DFT results

## CsRbO₂ (No. 59)
GGA-PBEsol results
theoretical energy gap: 1.80 eV

## Ta₃WN₄(1 0 0) slab (No. 44), 4.4 Å thick
r²SCAN results
average nearest-neighbor distance: 2.099 Å
vertical distance between the film's topmost and bottommost nuclei: 2.805 Å
minimum interatomic distance: 2.068 Å

## germanium(IV) selenide (GeSe₂) (No. 164), atomically thin sheet, 1L
rev-vdW-DF2 results
formation enthalpy: -0.05 eV atom⁻¹

## baddeleyite-type NbNO
SevenNet-l3i5 (machine-learned potential) results
volume per atom: 11.1 Å³/atom
experimental value: volume = 10.65 Å³/atom (diffraction)